DFT results

formula, symmetry, theory, remark, result, experiment
Ga2Y, P6/mmm, r2SCAN+D4, -, formation energy -0.78 eV/atom, "formation enthalpy -204.3 kJ/mol (powder, high-temperature direct synthesis calorimetry)"
sphene (calcium titanosilicate), C2/c, revTPSS, -, formation energy -3.10 eV/atom, "CaTiSiO5 (titanite, P21/c): formation enthalpy -2603 kJ/mol, or -3.3723 eV/atom (298 K)"
palmierite-type barium orthovanadate, -, r2SCANh, the highest polar mode's, TO phonon at Γ 890 cm⁻¹, -
thallium lead triiodide (TlPbI3), Cmcm, optB86b-vdW, -, formation energy -0.64 eV/atom, -